Simulation summary

At the mBEEF level, rhombohedral LaFeO3 (R-3c) (at 2.5 GPa) shows a density of states within about 0.2 eV of the Fermi level of 0.195 states/eV per atom, a spin polarisation near the Fermi level of -18.07 % and a largest spin moment on one atom of 4.130 μB. Measurements on LaFeO3 (Pnma) at ambient pressure find an ordered moment of 4.65 μB (for Fe, 43 K, neutron powder diffraction).

According to M06-HF, wurtzite MgTe has a computed band gap of 7.5 eV. When MgTe (P63mc) is measured, the band gap is 3.49 eV (β, wurtzite, direct).

According to HSE06 hybrid DFT, Hg2Zn3CdSe6 (P1) has a highest zone-centre vibration of the computed cell of 212.2 cm⁻¹ and an energy of mixing from HgZn2Se3 and HgCd2Se3 in the Cc structure of 4.901 meV/atom.

At the DFT (PBEsol) level, MgIn2SnO6 (R3) (+1% uniaxial strain along [1-100]) (remark: without LO-TO splitting) shows a top optical phonon of 608 cm-1.

According to AFQMC, cubic CaGeO3 perovskite has a bulk modulus of 207 GPa. When CaGeO3 (GdFeO3-type perovskite, Pnma) is measured, the bulk modulus is 194 GPa (isothermal, from high-pressure compression).

At the PET-MAD-S 1.6+D3(BJ) (machine-learned potential) level, Al3B2As5 (Imm2) (+3% biaxial strain parallel to (100), zero out-of-plane strain) (remark: without LO-TO splitting) shows a top optical phonon of 560 cm-1.

According to DFT (PBEsol), Pt2AgAu5 (I4/mmm) has a density of states within about 0.2 eV of the Fermi level of 0.439 states/eV per atom.

At the MACE-MPA-0+D3(BJ) (machine-learned potential) level, pyrite-type SiN2 (uniaxial strain ∥ [110]: +0.5%) shows an energy relative to the unstrained cell of 0.328 meV/atom and a uniaxial stress, positive in tension of 2.860 GPa.

According to PBE0, MgZn2SSe2 (P3m1) has a computed smallest direct gap of 2.165 eV.

At the MVS level, K2HfCl2I4 (C2/m) (uniaxial strain ∥ [001]: +1.2%) shows a computed band gap of 2.9 eV.

According to WC, L12 TiPd3 (Pm-3m) (remark: without LO-TO splitting) has a top optical phonon of 229 cm-1.

At the DFT-LDA level, GeSc2Te4 (R-3m) shows an energy of formation of -0.9 eV/atom.